Calculated properties

CuAg in P6/mmm | PET-OMat-S (machine-learned potential) | formation energy 0.22 eV/atom
V-Cr-W compound V8Cr3W in C2/m | MACE-MPA-0 (machine-learned potential) | formation energy -0.03 eV/atom
NaRhS2 in R-3m | r²SCAN+D3(BJ)-ATM | formation energy -1.01 eV/atom
Ga3BNAs3 in Cm | PBEsol | formation energy -0.07 eV/atom
La-Ni-Zn-Ga compound LaNiZnGa2 in I-4m2 | PBEsol | formation energy -0.50 eV/atom
InGaAlSb3 (indium gallium aluminum antimonide) in Cmc21 | r²SCAN | formation energy -0.23 eV/atom
LaLu3Ag4O4 (lanthanum lutetium silver oxide) in I4mm | PBEsol | formation energy -2.00 eV/atom
Cs-K-Li-Bi compound CsKLiBi in R3m | PET-OMat-S (machine-learned potential) | formation energy -0.36 eV/atom
Sn2SSe3 in Pmn21 | PET-OMAD-S+D3(BJ) (machine-learned potential) | formation energy -0.42 eV/atom
Sn7C (tin carbide) in Pm | SCAN (remark: doubtful: it includes the strain energy of another functional's geometry) | formation energy 0.42 eV/atom
HgLaScCd in F-43m | HSE06 | formation energy -0.41 eV/atom
Pt-Al compound Pt3Al in I4/mcm | r²SCAN-L | formation energy -0.67 eV/atom; vs expt.: Pt3Al (P4/mbm): formation enthalpy -280 kJ/mol (quoted from the de Boer 1988 and Pretorius 1991 compilations)